Compound & Symmetry & System & Theory & Remark & Result & experimental value \\
\hline
ScIn2AlN4 & Cmmm & -2% uniaxial strain along [001] & PBEsol & - & E$_{strain}$ 4.846 meV/atom; uniaxial tensile stress (negative in compression) -6.941 GPa & - \\
zinc-blende InP & F-43m & +1% biaxial strain in the (110) plane & LDA+SOC & without LO-TO splitting & ω$_{max}$(Γ) 300 cm-1 & unstrained InP (zinc blende, F-43m): highest zone-centre phonon = 305 cm⁻¹ (single crystal, 300 K, Raman scattering) \\
orthorhombic NbAu$_{5}$ & Cmmm, No. 65 & -2.4% strain applied along the [001] axis & optB88-vdW & - & DOS near E$_{F}$ (about ±0.2 eV) 0.862 states/eV per atom; E$_{strain}$ 1.050 meV/atom; uniaxial tensile stress (negative in compression) -0.890 GPa & - \\
tetragonal Ba$_{2}$Se$_{3}$ & I4$_{1}$md, No. 109 & - & HSE06 & - & atomic volume 32 Å3/atom & - \\
orthorhombic Ti$_{3}$Pt$_{3}$SnSi$_{2}$ & Imm2, No. 44 & - & PBEsol & without LO-TO splitting & ω$_{max}$(Γ) 347 cm-1 & - \\
cubic Zn$_{4}$SSe$_{3}$ & P-43m, No. 215 & under 6 GPa pressure & PBEsol & - & lowest zone-centre optic mode frequency (negative when imaginary) 62.31 cm-1; lattice thermal conductivity at 300 K, averaged over x, y and z 15.56 W/mK; κ$_{l}$,avg (300 K, no isotope scattering) 16.28 W/mK & - \\
rhombohedral CdAl$_{4}$As$_{4}$Te & R3m, No. 160 & - & r2SCAN & - & density 4.324 g/cm³; avg. NN distance r$_{NN}$ 2.499 Å; a-axis lattice constant 4.090 Å; unit-cell edge length c 51.49 Å; ⟨d⟩ from the Te site to its 4 NNs 2.740 Å & - \\
tetragonal TiPt$_{2}$Ni & P4/mmm, No. 123 & - & PBEsol+DMFT & - & largest persistent d-electron local moment in the paramagnet 0.091 Bohr magnetons; largest unscreened (instantaneous) d-shell local moment 1.567 Bohr magnetons; mass enhancement m*/m 1.190 & - \\